crystal, symmetry, case, experiment, theory, remark, result
tetragonal Cd2GeSiN4, "I-42m, no. 121", -, -, MS-B86bl, -, hole effective mass (harmonic mean over directions) 1.444 m0
RbMnSb, P4/nmm, -, volume = 31.60 Å³/atom (diffraction), LDA, not the ground state, cell volume per atom 29.1 Å³ per atom
rhombohedral CaLaPTe, "R3m, no. 160", -, -, SG4, -, cell volume per atom 28.8 Å³ per atom
L10 FeNi, "P4/mmm, no. 123", [001] axis strained uniaxially by -2.4%, "unstrained Fe0.5Ni0.5 (alloy, Fm-3m): saturation moment per atom = 1.56 μB (single crystal, 300 K, disordered, volume magnetization)", PBEsol, -, total magnetic moment per atom 1.61 Bohr magnetons per atom
tetragonal TaNi4Al5, "P4/mmm, no. 123", -, -, HSE12s, -, mean density of states in a window of roughly ±0.2 eV centred on EF 0.232 states/eV per atom
Nb2Ti4Mo3, P-3m1, -, -, r2SCAN, -, mean density of states in a window of roughly ±0.2 eV centred on EF 1.392 states/eV per atom
rhombohedral BePb4S5, "R-3m, no. 166", -, -, r2SCAN, -, formation energy from the elements -0.52 eV atom⁻¹
trigonal HfPtVS6, "P-31m, no. 162", -, -, PBEsol+DMFT, -, calculated bandgap energy 0.00 eV